{"compound": "Pb₄Se₅Sn(100) surface", "space_group": "I4/mmm", "system": "6.6 Å film", "method": "r2SCAN meta-GGA", "calculated band gap [eV]": 0.00}
{"compound": "CaZn2AsP", "space_group": "P3m1", "method": "optB88-vdW", "calculated band gap [eV]": 0.68}
{"compound": "B27 SiTi(100) surface", "system": "9.8 Å film", "method": "DFT (PBEsol)", "calculated band gap [eV]": 0.00, "measured": "bulk SiTi (Pnma): band gap = 0 eV (metallic, no gap)"}
{"compound": "GeO₄Si(010) surface", "space_group": "P2₁/c", "system": "4.4 Å film", "method": "HSE06@PBE", "calculated band gap [eV]": 4.78}
{"compound": "Mg3ZnS3Te", "space_group": "Amm2", "method": "DFT (PBE)", "calculated band gap [eV]": 1.64}
{"compound": "GaP", "system": "(10-10) film, about 10 Å thick", "method": "DFT (PBEsol)", "calculated band gap [eV]": 1.30}
{"compound": "Hf2ZrS4TeSe", "space_group": "Cm", "method": "GW (G0W0@PBEsol)", "calculated band gap [eV]": 0.97}
{"compound": "AgP₂S₆Sc", "space_group": "P3̄1c", "system": "2D sheet, 2 layers", "method": "PBE+D3(BJ)", "calculated band gap [eV]": 1.95}
{"compound": "trigonal LiNbO₃(112̄0) surface", "system": "5.1 Å film", "method": "HSE06@PBE", "calculated band gap [eV]": 5.50, "measured": "bulk LiNbO3 (R3c): band gap = 3.76 eV (powder, diffuse reflectance)"}
{"compound": "BAs", "space_group": "P63/mmc", "system": "sheet, 3 layers", "method": "optB88-vdW", "calculated band gap [eV]": 0.26, "measured": "bulk BAs (zincblende, F-43m): band gap = 1.82 eV"}
{"compound": "GaIn₂P₃", "space_group": "P3m1", "method": "PBE0@PBE", "calculated band gap [eV]": 2.01}
{"compound": "Sb₂Te₃", "space_group": "R3̄m", "system": "2D sheet, 3 layers", "method": "PBE+D3(BJ)", "calculated band gap [eV]": 0.26, "measured": "bulk Sb2Te3 (R-3m): band gap = 0.28 eV"}
{"compound": "BrMoP", "space_group": "P6₃mc", "system": "2D sheet, 1 layer", "method": "HSE03", "remark": "doubtful: the step to a band edge, which was taken from another method's bands, may not hold here", "calculated band gap [eV]": 0.69}
{"compound": "O₂Ti-II(100) surface", "space_group": "Pbcn", "system": "9.2 Å film", "method": "HSE03", "calculated band gap [eV]": 3.58, "measured": "O2Ti (Pbcn): band gap = 3.18 eV (powder, nanostructure, valence-loss EELS and UV-VIS diffuse reflectance)"}
{"compound": "GeSe2", "space_group": "I-42d", "system": "(110) surface, 10.7 Å film", "method": "HSE06 hybrid DFT", "calculated band gap [eV]": 2.34, "measured": "bulk GeSe2 (P21/c): band gap = 2.74 eV (at an unstated temperature)"}
{"compound": "B2 ClRb(110) surface", "system": "13.7 Å film", "method": "DFT (PBEsol)", "calculated band gap [eV]": 4.34, "measured": "bulk ClRb (NaCl structure, Fm-3m): band gap = 8.5 eV"}
{"compound": "CCa₂Si₃", "space_group": "R32", "method": "DFT (PBE)", "calculated band gap [eV]": 0.00}
{"compound": "Sr2TiRuO6", "space_group": "I4/m", "method": "DFT (PBEsol)", "calculated band gap [eV]": 0.00}
{"compound": "Co₂SiSnV₂", "space_group": "P4̄m2", "method": "GW (G0W0@PBE)", "calculated band gap [eV]": 0.62}
{"compound": "AsCoMn(100) surface", "space_group": "Pmm2", "system": "5.3 Å film", "method": "DFT (PBEsol)", "calculated band gap [eV]": 0.00}
{"compound": "MoSSe", "space_group": "Cm", "system": "2D sheet, 2 layers", "method": "HSE06@PBE", "calculated band gap [eV]": 1.66, "measured": "MoSSe (P3m1): band gap = 1.96 eV (film, 1 layer, 13 K, scanning tunnelling spectroscopy)"}
{"compound": "CoNiSi₂(110) surface", "space_group": "Pmc2₁", "system": "8.2 Å film", "method": "DFT (PBEsol)", "calculated band gap [eV]": 0.00}
{"compound": "Al₂CoIr", "system": "film with its surfaces parallel to the (110) planes, about 8 Å thick, with Ti for the outermost Al", "method": "DFT (PBEsol)", "calculated band gap [eV]": 0.00}
{"compound": "CsTl3Sn2Cl12", "space_group": "P-4m2", "method": "r2SCAN meta-GGA", "calculated band gap [eV]": 3.00}